Computed values

KTiOTe (space group Pmm2), +1% biaxial strain in the (010) plane
functional: PBE
unit-cell edge length a: 3.648 Å
cell length b: 4.778 Å
unit-cell parameter c: 6.391 Å
volumetric mass density: 3.437 g/cm3
average nearest-neighbor distance: 2.352 Å
distance from titanium to the closest atom in its first coordination shell: 1.946 Å

Li2AgIn (space group F-43m, #216)
functional: PBE
volume: 18 Å3/atom
observed: volume 17.74 Å³/atom (diffraction)

2H-MoTe2 (space group P63/mmc), +1% biaxial strain in the (0001) plane
functional: rev-vdW-DF2
unit-cell edge length a: 3.569 Å
unit-cell parameter c: 13.99 Å
volumetric mass density: 7.555 g/cm3
average nearest-neighbor distance: 2.738 Å
distance from tellurium to the closest atom in its first coordination shell: 2.738 Å
maximum distance from Te to its first-shell neighbors: 2.738 Å
observed: unstrained MoTe2 (2H, P63/mmc): a = 3.519, c = 13.964 Å (slightly Te-deficient, MoTe2-x with x 0.01 to 0.1); unstrained MoTe2 (hexagonal, P63/mmc): density 7.7 g/cm³ (298 K)

Sc2In2Al3N7 (space group Cm, #8), -2.25% biaxial strain in the (001) plane, other dimensions held
functional: PBEsol
remark: doubtful
hole conductivity effective mass (directional harmonic mean): 0.616 m_0

BaTiO3 (space group Amm2), -1.5% biaxial strain in the (010) plane
functional: PBEsol
hole conductivity effective mass (directional harmonic mean): 1.199 m_0
total energy per atom referenced to zero strain: 6.684 meV per atom
mean biaxial stress (tension positive): -5.500 GPa

Mg3ZnSe4 (space group P4/mmm)
functional: revPBE
hole conductivity effective mass (directional harmonic mean): 0.441 m_0

In4TeSe2S (space group P3m1)
functional: PBE+D3(BJ)
lowest q = 0 optical phonon frequency ν_opt (minus sign if imaginary): 18.62 cm⁻¹

Ru2Ni (space group P-62m, #189)
functional: PET-OMat-S (machine-learned potential)
volume: 13 Å3/atom

AlBNSb (space group P3m1, #156)
functional: LDA
ΔHf: -0.1 eV per atom

HfTaV4 (space group R-3m, #166)
functional: AM05
remark: doubtful: it includes the strain energy of another functional's geometry
ΔHf: 0.0 eV per atom

Hf5CrN6 (space group P4/mmm)
functional: MACE-MPA-0 (machine-learned potential)
ΔHf: -1.6 eV per atom

MgZn2O3 (space group P-3m1, #164)
functional: MACE-MPA-0 (machine-learned potential)
relative energy vs. the C2/m ordering with 50% heteroatomic pairs: 6.135 meV per atom

NaOH (sodium hydroxide) (space group Pbcm, #57), -0.75% biaxial strain in the (010) plane
functional: PBE
remark: doubtful
hole conductivity effective mass (directional harmonic mean): 1.401 m_0

Bi2AsSb3Se4Te5, sheet, +2.4% uniaxial strain along a shortest lattice vector
functional: r2SCAN+D4
remark: doubtful
E_vac − E_CBM: 4.5 eV

MoCo3 (space group Pm-3m), on the lattice of TaCo3
functional: PBE
density of electronic states g(E) within roughly 0.2 eV on either side of the Fermi level: 0.795 states/eV per atom
average band velocity magnitude at EF: 2.361 10⁵ m/s
degree of spin polarisation around EF: -11.45 %
largest single-site spin moment (m_max): 0.353 μ_B

SiPH6F, sheet
functional: TPSS
hole conductivity effective mass (directional harmonic mean): 3.465 m_0

HfZr2TaMo2 (space group Imm2, #44), +1.5% biaxial strain in the (001) plane
functional: PBEsol
unit-cell edge length a: 5.306 Å
cell length b: 5.818 Å
unit-cell parameter c: 7.474 Å
volumetric mass density: 10.56 g/cm3
average nearest-neighbor distance: 2.807 Å
distance from zirconium to the closest atom in its first coordination shell: 2.708 Å

NaCl-type gallium telluride
functional: PBEsol+D3(BJ)
remark: doubtful: it includes the strain energy of another functional's geometry
relative energy vs. the P63mc polymorph: 10.19 meV per atom

c-zirconia
functional: GW (G0W0@PBEsol)
theoretical bandgap energy: 4.8 eV
observed: band gap 5.8 eV (cubic fluorite, indirect)

ZrReS4 (space group P-6m2, #187)
functional: vdW-DF
theoretical bandgap energy: 0.0 eV

MnFe (space group P4/mmm, #123)
functional: r2SCAN
remark: doubtful
volume: 10 Å3/atom

rh-indium oxide, +3.6% biaxial strain in the (0001) plane
functional: PBE
volume: 14 Å3/atom
observed: unstrained In2O3 (R-3c): volume 12.61 Å³/atom (diffraction)

GaPO4 (gallium phosphate) (space group I-4, #82)
functional: GW (G0W0@LDA)
theoretical bandgap energy: 7.9 eV
observed: GaPO4 (P3121): band gap 7.1 eV

1T-palladium ditelluride, -1% biaxial strain in the (0001) plane
functional: MACE-MPA-0 (machine-learned potential)
remark: without LO-TO splitting
highest optical phonon frequency at Γ: 156 cm⁻¹